DFT results

crystal & space group & case & theory & remark & heat of formation [eV per atom] & measured \\
\hline
NiCoFe$_6$ & Amm2 & - & GGA-PBE & doubtful: it includes the strain energy of another functional's geometry & 0.01 & - \\
NiCoB2 & P21/m & - & GGA-PBE & - & -0.32 & - \\
ZrTe$_2$ & P$\bar{3}$m1 & - & vdW-DF & - & -0.96 & formation enthalpy = -294.1 kJ/mol (powder, 298.15 K, fluorine combustion calorimetry) \\
InBN2 & P-62m & - & LDA & doubtful: it includes the strain energy of another functional's geometry & -0.32 & - \\
ZnCdMg$_2$Se$_4$ & Cm & - & GGA-PBE & - & -0.95 & - \\
Ta$_2$O$_5$ & Pbam & - & r²SCAN & - & -2.97 & Ta2O5 (β): formation enthalpy = -489 kcal/mol, or -3.029 eV/atom (powder, 298.15 K, combustion bomb calorimetry) \\
wurtzite BN & - & - & SevenNet-l3i5 (machine-learned potential) & doubtful: it includes the strain energy of another functional's geometry & -1.23 & formation enthalpy = -263.2 kJ/mol, or -1.364 eV/atom (powder, 298.15 K, fluorine bomb calorimetry) \\
WSSe & - & nanosheet & GGA-PBEsol & - & -0.74 & - \\